How well do first-principles methods describe C7H7ClN2 (Cc)?

Volume: calculated: r2SCAN+rVV10 10.03 Å³/atom | experiment: 10.54 Å³/atom (293 K, diffraction)